Calculated properties

vacancy-ordered double perovskite potassium hexachlorotitanate(IV)
functional: rSCAN
calculated band gap Eg: 2.36 eV

MoS2, Sb substituting for S in a sheet, 7.14% Sb
functional: DFT (PBEsol)
remark: doubtful
WF: 5.42 eV

monoclinic GaAlO₃ in #8
functional: PBEsol0
calculated maximum bandgap in the neighbourhood of the Fermi energy: 5.494 eV
calculated HOMO-LUMO energy gap ΔEHL: 5.494 eV
experiment: GaAlO3 (alloy, R-3c): band gap 6.45 eV (film, XPS energy-loss onset)

alpha-germanium(II) selenide in #62, two-dimensional (2D) nanosheet, 3 layers
functional: r²SCAN+rVV10
ionization potential: 4.71 eV
experiment: GeSe (orthorhombic (GeS-type, Pnma)): ionisation energy 5.47 eV (photoemission)

rock-salt lanthanum monotelluride in #225
functional: rVV10
remark: doubtful: it includes the strain energy of another functional's geometry
heat of formation: -1.54 eV per atom
experiment: formation enthalpy -279.2 kJ/mol, or -1.447 eV/atom (298 K, Knudsen effusion mass spectrometry)

cubic niobium(II) oxide (NbO) in #221, O-site B (BO), 1 in 12
functional: DFT (PBEsol)
a: 4.215 Å
average distance from the dopant site to its 4 nearest neighbors: 2.122 Å
ΔV/V (per-atom volumes): 1.727 %

rhombohedral InGaS₂ in #160, S-site Sb (SbS) (next to 3 Ga), 7.14% Sb
functional: PBE+D3(BJ)
remark: doubtful
M_tot per cell: 0.481 μ_B
maximum site-projected spin moment: 0.089 μ_B

(010) monoclinic HgZn₃S₄ surface in #8, 7.7 Å film
functional: PBEsol+D3(BJ)
ionization potential: 6.10 eV

rhombohedral MgZnO₂ in #166
functional: DFT (PBE)
V/N: 9.9 Å³/atom

(110) orthorhombic AgCuAl₂ surface in #47, 6.1 Å film
functional: DFT (PBEsol)
mean density of states in a window of roughly ±0.2 eV centred on EF: 0.356 states/eV per atom

monoclinic Hf₄ZrS₁₀ in #12, two-dimensional (2D) nanosheet, 1 layer
functional: SevenNet-0+D3(BJ) (machine-learned potential)
heat of formation: -1.58 eV per atom

zinc aluminate spinel in #227, Zn-site Li (LiZn), 1 in 4
functional: DFT (PBE)
remark: doubtful: the moment doesn't fit the electron count, so bands are partly filled on this k-mesh
M_tot per cell: 0.567 μ_B
maximum site-projected spin moment: 0.030 μ_B

hexagonal NaSnN in #186, Sn-site Sb (SbSn), 1 in 8
functional: r2SCAN meta-GGA
a: 3.333 Å
c lattice constant: 10.88 Å
average distance from the dopant site to its 3 nearest neighbors: 2.154 Å
ΔV/V (per-atom volumes): 0.169 %

(010) orthorhombic W₅Mo surface in #65, 9.0 Å film
functional: DFT-LDA
WF: 4.78 eV

tetragonal KAg in #123
functional: DFT (PBE)
density ρ: 3.466 g/cm3
average nearest-neighbor distance ⟨dNN⟩: 3.576 Å
average distance between K and its 12 nearest neighbours: 3.753 Å
average distance between Ag and its 12 nearest neighbours: 3.753 Å

Mn3Pt in P63/mmc
functional: r2SCAN meta-GGA
heat of formation: 0.14 eV per atom

trigonal In₅AlN₆ in #156, In-site Pb (PbIn) (site 1 of 5), 1 in 15
functional: PW91
remark: doubtful: it includes the strain energy of another functional's geometry
substitutional energy: 1.73 eV

orthorhombic WMo₃S₈ in #25, neutral Mo vacancy (VMo) (site 3 of 3), 24-atom cell, from the pure elements
functional: PBE+D3(BJ)
formation enthalpy: 6.94 eV

spinel CdGa2O4 in Fd-3m, neutral Cd vacancy, 28-atom cell
functional: DFT-LDA
calculated maximum bandgap in the neighbourhood of the Fermi energy: 1.365 eV
calculated HOMO-LUMO energy gap ΔEHL: 0.000 eV
experiment: undoped CdGa2O4 (Fd-3m): band gap 3.5 eV (powder, diffuse reflectance)

trigonal InAlNSb in #156
functional: DFT (PBEsol)
mean density of states in a window of roughly ±0.4 eV centred on EF: 0.234 states/eV per atom

cubic Nb₆PbSn in #200, Sn-site In (InSn), 1 in 4
functional: DFT (PBE)
a: 5.342 Å
average distance from the dopant site to its 12 nearest neighbors: 2.989 Å
ΔV/V (per-atom volumes): 0.076 %

CaGe, (001) thin film, about 8 Å thick, with Gd for the outermost Ca
functional: PBEsol+U
magnetic moment per atom: 1.82 μ_B/atom

CrB-type SrSi in Cmcm, (001) surface, 10.1 Å film
functional: r²SCAN+rVV10
WF: 3.00 eV

monoclinic Al₃InPAs₃ in #6, neutral In-on-Al antisite defect (InAl) (next to 4 As), 32-atom cell
functional: HSE06 hybrid DFT
calculated maximum bandgap in the neighbourhood of the Fermi energy: 2.117 eV
calculated HOMO-LUMO energy gap ΔEHL: 2.117 eV